DFT results

Task: estimate the MACE-MPA-0 (machine-learned potential) result for pyrite-type MgTe2 (Pa-3) (-1.5% biaxial strain in the (111) plane).
Answer: volume 29.4 Å³/atom
Measurements on unstrained MgTe2 (Pa-3) find a volume of 28.89 Å³/atom (diffraction).

Task: estimate the PET-OMat-S (machine-learned potential) result for WMoO6 (P4/mmm) (at 8 GPa).
Answer: volume 13.6 Å³/atom

Task: estimate the GGA-PBE result for Zr2PbBaO6 (Pmm2, no. 25) (-3.6% uniaxial strain along [100]).
Answer: volume 14.9 Å³/atom

Q: What does SevenNet-0 (machine-learned potential) give for SnNiAg2 (Pm, no. 6) (+3.6% biaxial strain in the (001) plane)?
A: The volume is 18.0 Å³/atom.

Task: estimate the CHGNet 0.3.0 (machine-learned potential) result for LaCsNF (R3m, no. 160) (+1.5% uniaxial strain along [11-20]).
Answer: volume 23.1 Å³/atom

Task: estimate the MACE-MPA-0 (machine-learned potential) result for Pb2RuNbO6 (P4/mmm).
Answer: volume 13.5 Å³/atom

Task: estimate the GGA-PBEsol result for CoFe2V (P4/mmm, no. 123) (-1.5% uniaxial strain along [100]) (remark: doubtful).
Answer: volume 11.1 Å³/atom

Q: What does GGA-PBE give for fcc Ti?
A: The volume is 17.3 Å³/atom.
Experimentally, Ti (P63/mmc) has a volume of 17.66 Å³/atom (diffraction).

Q: What does GGA-PBE give for V3Ti3C2N4 (C2/m, no. 12) (+2.4% biaxial strain in the (001) plane)?
A: The volume is 9.7 Å³/atom.

Task: estimate the EDIP (force field) result for R8 Si (R-3) (at 2.5 GPa) (remark: doubtful: it relaxed to a cell whose proportions differ from the given one's by over 8%).
Answer: volume 18.1 Å³/atom
In experiments on Si (Fd-3m) at ambient pressure, the volume is 20.02 Å³/atom (298 K, diffraction).

Task: estimate the r²SCAN result for SnHfSrBaO6 (P4/n, no. 85).
Answer: volume 13.9 Å³/atom

Task: estimate the PET-OMAD-S (machine-learned potential) result for Os2CdZn4Ga (R-3m).
Answer: volume 14.3 Å³/atom

Q: What does GGA-PBEsol give for CdBe3O4 (Pm, no. 6) (+3% biaxial strain in the (001) plane)?
A: The volume is 9.8 Å³/atom.

Q: What does PBE+D3(BJ) give for demicheleite-(Br) (BiSBr) (Pnma)?
A: The volume is 26.8 Å³/atom.
As measured, it has a volume of 26.00 Å³/atom (diffraction).

Task: estimate the PET-OMat-S (machine-learned potential) result for Co6MoW (P-6m2, no. 187) (-1% biaxial strain in the (0001) plane).
Answer: volume 11.3 Å³/atom

Q: What does RPBE give for HfSiO4 (I-4m2, no. 119)?
A: The volume is 11.8 Å³/atom.
Measurements on HfSiO4 (I41/amd) find a volume of 10.73 Å³/atom (diffraction).